DFT-PBEsol run on MoNiSi (F-43m), (110) surface, 7.8 Å film finished: magnetic moment per atom = 0.2 μB/atom
DFT (LDA) run on VO2(R) finished: magnetic moment per atom = 0.3 μB/atom
DFT-PBEsol run on (0001)-oriented AlVO3 surface (R-3, no. 148), 9.1 Å slab finished: magnetic moment per atom = 0.4 μB/atom
DFT-PBE run on FeNiB2, (010) film, about 7 Å thick (on the ordered crystal's own axes) finished: magnetic moment per atom = 0.3 μB/atom
DFT-HSE06 run on H2NiO2 (P-3m1), sheet, 2 layers finished: magnetic moment per atom = 0.4 μB/atom
DFT-r2SCAN run on TiEuO3 (I4/mcm, no. 140) finished: magnetic moment per atom = 1.4 μB/atom; vs expt.: saturation moment per atom 1.386 μB (powder, in a saturating field, 1.3 K, saturation magnetisation above 1.4 T)
DFT-PBEsol run on NiCo3YB (P6/mmm, no. 191) (remark: doubtful) finished: magnetic moment per atom = 0.0 μB/atom; vs expt.: saturation moment per atom 0.283 μB
DFT-r2SCAN run on CrTa3Te7Se, sheet finished: magnetic moment per atom = 0.1 μB/atom
DFT-PBEsol run on B2 MnNi finished: magnetic moment per atom = 2.1 μB/atom
DFT-PBEsol run on Au2Ti (I4/mmm, no. 139) finished: magnetic moment per atom = 0.1 μB/atom
DFT (LDA) run on Pd3Co4, (100) film, ~10 Å thick ({211} of the parent cubic lattice), outermost Pd replaced by Pt finished: magnetic moment per atom = 1.2 μB/atom
DFT-HSE06 run on EuBa3O4 (Pm-3m, no. 221) finished: magnetic moment per atom = 0.9 μB/atom
DFT-PBEsol run on Co2MoB4, (001) film, approx. thickness 12 Å, Mn instead of the outermost Co finished: magnetic moment per atom = 0.1 μB/atom
DFT-PBEsol run on L12-ordered Pt3Ni finished: magnetic moment per atom = 0.2 μB/atom
DFT-PBEsol run on (010)-oriented CoFe2 surface (Fmmm, no. 69), 7.9 Å slab finished: magnetic moment per atom = 2.3 μB/atom
DFT-PBE run on (110)-oriented B2 CoHf surface, 13.2 Å slab (remark: not the ground state; doubtful) finished: magnetic moment per atom = 0.2 μB/atom
DFT (LDA) run on Co2Fe, (0001) film, ~12 Å thick ({111} of the parent cubic lattice), outermost Co replaced by Pd finished: magnetic moment per atom = 1.5 μB/atom
DFT (LDA) run on CoFe, (010) film, about 12 Å thick ({110} on the underlying cubic axes), with Mo for the outermost Fe finished: magnetic moment per atom = 1.3 μB/atom
DFT-PBE run on (11-20)-oriented FePd surface (R-3m, no. 166), 8.1 Å slab finished: magnetic moment per atom = 1.7 μB/atom
DFT-PBE run on Co2BaAs2O8 (R-3, no. 148) finished: magnetic moment per atom = 0.5 μB/atom
DFT-PBEsol run on (010)-oriented ordered FeGe0.5Si0.5 surface (Pmn21, no. 31), 11.0 Å slab finished: magnetic moment per atom = 0.8 μB/atom
DFT-PBE run on (0001)-oriented ilmenite TiNiO3 surface (R-3, no. 148), 9.2 Å slab finished: magnetic moment per atom = 0.4 μB/atom
DFT-PBEsol run on Fe, (001) film, approx. thickness 14 Å, Cu instead of the outermost Fe (remark: doubtful) finished: magnetic moment per atom = 0.6 μB/atom
DFT-r2SCAN run on SnNbVS6 (Cm), sheet, 2 layers finished: magnetic moment per atom = 0.2 μB/atom
DFT-PBE run on WHfC, (11-20) film, approx. thickness 8 Å, V instead of the outermost Hf (remark: doubtful) finished: magnetic moment per atom = 0.1 μB/atom
DFT-PBEsol run on rutile MnF2 (remark: not the ground state) finished: magnetic moment per atom = 1.7 μB/atom
DFT-HSE06 run on Cr2SbTe (P-6m2, no. 187) finished: magnetic moment per atom = 1.7 μB/atom
vdW-DF2 run on BaSrCuO3 (Pmmn), (100) surface, 3.7 Å film (remark: doubtful) finished: magnetic moment per atom = 0.0 μB/atom
DFT-PBE run on K2NiF4-type Ba2RuO4 (I4/mmm), (001) surface, 20.4 Å film finished: magnetic moment per atom = 0.2 μB/atom
DFT (LDA) run on ordered Hf0.5Zr0.5VH4 (R-3m, no. 166) (remark: doubtful) finished: magnetic moment per atom = 0.0 μB/atom
r2SCAN+D3(BJ) run on VF4 (P21/c), sheet, 2 layers finished: magnetic moment per atom = 0.2 μB/atom
optB86b-vdW run on Mn2Na6C2AsPO14 (Pm, no. 6) finished: magnetic moment per atom = 0.4 μB/atom